[PET-OMat-S (machine-learned potential)] AuAgSn8 (#21): volume = 26 A^3/atom
[GGA-PBEsol] cubic perovskite SrNbO3 (#221): volume = 13 A^3/atom [experimental value: SrNbO3 (Pnma): volume 13.07 Å³/atom (diffraction)]